DFT results

Q: What does PBE0@PBE give for the (1 1 0) tetragonal AgGaS2 surface (film thickness 6.0 Å)?
A: The ionization potential (IP) is 7.16 eV.

Task: estimate the PBE0@PBE result for the (1 1 0) zinc-blende GaN surface (F-43m, No. 216) (film thickness 7.9 Å).
Answer: electron affinity χ 3.38 eV
In the lab, GaN (wurtzite, P63mc) shows an electron affinity of 4.1 eV (298 K).

Task: estimate the AM05 result for As substituting for Pb in Ga4PbSi (R3m) (1 in 4).
Answer: electronic DOS in a window of about ±0.4 eV centered on the Fermi energy 0.373 states/eV per atom

Q: What does DFT (PBEsol) give for Ge3Si5 (Cm)?
A: The a is 12.93 Å, the b lattice parameter is 3.900 Å, the unit cell dimension c is 6.749 Å, the ρ is 3.551 g/cc, the mean distance to the closest neighbouring atom is 2.367 Å and the conventional unit-cell parameter β is 100.0 deg.

Task: estimate the DFT (PBEsol) result for Ga_Si in BaSi2 (P6/mmm, No. 191) (1/24 substitution) (remark: doubtful: the cells may differ in a second way, such as a distortion that only some of them made, so their differences needn't come from the stated change).
Answer: a 4.106 Å, unit cell dimension c 5.038 Å and volume change per atom 0.801 %

Task: estimate the DFT (PBEsol) result for Si_Al (6-fold site) in Al2O3 (R3m, No. 160) (1/14 substitution).
Answer: energy of substitution 4.22 eV

Task: estimate the DFT-LDA result for lautite (CuAsS) (Pnma) (remark: doubtful: it includes the strain energy of another functional's geometry).
Answer: enthalpy of formation -0.21 eV atom⁻¹
Experimentally, it has a formation enthalpy of -64.11 kJ/mol (298 K, EMF with Cu+ solid electrolyte).

Task: estimate the DFT (PBEsol) result for the (10-10) ZrN surface (P63/mmc, No. 194) (film thickness 5.5 Å).
Answer: electronic DOS in a window of about ±0.2 eV centered on the Fermi energy 0.230 states/eV per atom

Task: estimate the SevenNet-l3i5 (machine-learned potential) result for a neutral Li vacancy (13-fold site) in Li2Si (R-3m) (24-atom cell, Si-rich).
Answer: ΔEf 0.95 eV

Task: estimate the DFT (r2SCAN) result for the (0 1 0) PtPd2Ni3Si3 surface (Amm2, No. 38) (film thickness 10.6 Å) (remark: doubtful: it includes the strain energy of another functional's geometry).
Answer: γ_surf 1.83 J/m²

Q: What does HSE06@PBE give for a sheet of 4H-SnS2 (P63mc) (5 layers) (remark: doubtful)?
A: The ionization potential (IP) is 7.13 eV.
Experiment gives SnS2 (P-3m1) an ionisation energy of 6.54 eV.

Q: What does DFT (PBEsol) give for Pb_Hf (next to 3 C and 3 N) in CrHf2CN2 (P3m1, No. 156) (12.5% Pb doping)?
A: The electronic DOS in a window of about ±0.4 eV centered on the Fermi energy is 0.302 states/eV per atom, the spin polarization around the Fermi energy is 0.98 %, the total spin moment per cell is 9.005 μ_B and the maximum local spin moment is 1.976 μ_B.